monoclinic V2PtS4Se2 in C2/m
functional: HSE06+D3(BJ)
volume: 17 Å³/atom

TaPd2Al in P4/mmm
functional: PET-OMat-S (machine-learned potential)
volume: 15 Å³/atom

tetragonal ordered Mg0.25Cd0.25Zn0.5S in P-42m
functional: mBEEF
volume: 22 Å³/atom

orthorhombic AuMo in Pmmn
functional: PBEsol
volume: 16 Å³/atom

orthorhombic GeS2 in Pna21
functional: r2SCAN
volume: 24 Å³/atom
expt.: GeS2 (I-42d): volume = 22.88 Å³/atom (diffraction)

tetragonal ZnTi4 in I4/mmm, ε_biax = -2.4% in the (100) plane
functional: r2SCAN+D3(BJ)-ATM
volume: 16 Å³/atom

Fr2AsCl5 in I4mm
functional: r2SCAN
volume: 37 Å³/atom

ZrSi2-type HfSi2, ε_biax = +0.5% in the (010) plane
functional: r2SCAN
volume: 16 Å³/atom
expt.: unstrained HfSi2 (Cmcm): volume = 16.23 Å³/atom (diffraction)